MEAM (force field) run on PdV5(100) surface (C2/m), 13.3 Å thick film finished: surface energy σ = 2.71 J m⁻²
r2SCAN run on ordered PdIn0.75Al0.25 (P4/mmm), Mg on the In site (next to 1 Al, 5 In and 8 Pd), sublattice concentration 1/12 finished: energy of substitution = -0.60 eV
PBEsol run on GaAuMg2Se4 (I-42m) (remark: without LO-TO splitting) finished: top zone-centre optical mode = 282 cm⁻¹
HSE06 run on ordered InP0.4As0.6(100) surface (I-4m2), 6.4 Å thick film finished: calculated E_g = 1.04 eV; vs experimental value: InP0.4As0.6 (alloy, F-43m): band gap 0.79 eV (film, 77 K, photoluminescence)
LDA run on 2H-tantalum(IV) selenide (P6_3/mmc), Sc on the Ta site, sublattice concentration 1/8 (remark: doubtful: the cells may differ in a second way, such as a distortion that only some of them made, so their differences needn't come from the stated change) finished: density of states within about 0.4 eV of the Fermi energy = 0.555 states/eV per atom
PBE0-1/3 run on Be2H3BO5 (P1), neutral missing H atom (site 1 of 3), 33 atoms/cell finished: calculated largest energy gap near the Fermi level = 4.532 eV, calculated E_gap (HOMO-LUMO) = 4.080 eV, net spin magnetisation per cell = 1 Bohr magnetons
PBEsol run on D019 GaMn3, vanadium on the Ga site, sublattice concentration 1/6 (remark: not the ground state; doubtful) finished: density of states within about 0.4 eV of the Fermi energy = 1.235 states/eV per atom, spin polarization near the Fermi level = -4.28 %, net spin magnetisation per cell = 1.454 Bohr magnetons, largest on-site spin moment = 1.693 Bohr magnetons
AM05 run on GaInScN3 (C2), neutral In on the Ga site (site 2 of 2), vs. pure elements, 36 atoms/cell (remark: doubtful: it includes the strain energy of another functional's geometry) finished: E_form = 0.67 eV
r2SCAN+rVV10 run on Zn2SbNi3O8 (R-3m), Ga on the Zn site, sublattice concentration 1/4 (remark: not the ground state; doubtful: it includes the strain energy of another functional's geometry) finished: energy of substitution = -1.09 eV
r2SCAN+rVV10 run on CdI2-type SiS2 (P-3m1), Se substituting for Si, 1 in 9 (remark: doubtful: it includes the strain energy of another functional's geometry) finished: energy of substitution = 2.95 eV
PBEsol run on InNa3Cl6 (R3), Mg on the Na site (site 3 of 3), sublattice concentration 1/9 finished: net spin magnetisation per cell = 1 Bohr magnetons, largest on-site spin moment = 0.387 Bohr magnetons
r2SCAN run on Pd6YCa (P-6m2), neutral Ca on the Y site, vs. pure elements, 48 atoms/cell finished: E_form = 1.51 eV
SOGGA run on CdPb3Te4(11-20) surface (R-3m), 11.2 Å thick film finished: ionization energy = 4.73 eV
r2SCAN run on In2NP (P3m1), neutral missing N atom (site 3 of 3), 36 atoms/cell finished: calculated E_gap (HOMO-LUMO) = 0.000 eV
HSE06 run on ordered Mg0.5Zn0.5Pd (I4/mmm), neutral missing Pd atom, vs. pure elements, 32 atoms/cell (remark: doubtful: it includes the strain energy of another functional's geometry) finished: E_form = 1.98 eV
PET-OMat-S (machine-learned potential) run on ordered Ge2.5Si0.5C (Pm) finished: mean atomic volume = 17.6 Å3/atom
r2SCAN run on NbTaCN (R-3m), W on the Nb site, sublattice concentration 1/8 finished: density of states within about 0.4 eV of the Fermi energy = 0.289 states/eV per atom
PBEsol run on B20 cobalt monosilicide (P2_13), Cu on the Si site, sublattice concentration 1/16 (remark: doubtful) finished: energy of substitution = 2.04 eV
HSE06 run on W5Ag3 (Immm), (100) surface, 8.3 Å film finished: density of states within about 0.2 eV of the Fermi energy = 0.603 states/eV per atom
MS-PBEl run on CaBa2B2S6 (C2/m) finished: electron effective mass = 0.88 mₑ
PBEsol run on IrB (Pnma), (001) surface, 8.1 Å film finished: surface energy σ = 2.63 J m⁻²
SG4 run on SnZrSe4 (Pmn2_1), Nb on the Zr site, sublattice concentration 1/4 (remark: doubtful: it includes the strain energy of another functional's geometry) finished: energy of substitution = 1.33 eV
r2SCAN run on cobalt phosphosulphide(010) surface (P2_1/c), 10.7 Å thick film finished: ionization energy = 5.16 eV
HISS run on Al2AuZr2 (C2/m), Cd on the Au site, sublattice concentration 1/6 finished: density of states within about 0.4 eV of the Fermi energy = 0.388 states/eV per atom
HSE06 run on PdPt4Fe, (101)-oriented slab, ~11 Å thick, outermost Pt replaced by Au finished: density of states within about 0.2 eV of the Fermi energy = 0.433 states/eV per atom, spin polarization near the Fermi level = -36.52 %, largest on-site spin moment = 3.611 Bohr magnetons
r2SCAN run on ordered GaSb0.25P0.75 (P6_3mc) finished: E_f = -0.39 eV per atom
r2SCAN+D3(BJ) run on WSTe (F-43m) finished: mean atomic volume = 22.2 Å3/atom
LDA run on Al2B5N7 (Cm), Cd on the Al site, sublattice concentration 1/6 finished: net spin magnetisation per cell = 0.999 Bohr magnetons, largest on-site spin moment = 0.231 Bohr magnetons
HSE12s run on Al5Ni4Ru (P4/mmm), Pb on the Al site (site 3 of 3), sublattice concentration 1/20 finished: density of states within about 0.4 eV of the Fermi energy = 0.283 states/eV per atom
r2SCAN+rVV10 run on Ni2ScP2 (P-3m1), neutral P self-interstitial, 30 atoms/cell finished: density of states within about 0.4 eV of the Fermi energy = 0.572 states/eV per atom
r2SCAN run on SnSi3CGe3 (Pmm2), neutral Ge on the Sn site, 32 atoms/cell finished: density of states within about 0.4 eV of the Fermi energy = 0.104 states/eV per atom
HSE06@PBE run on Cs2Te3(110) surface (Cmc2_1), 20.6 Å thick film finished: ionization energy = 4.43 eV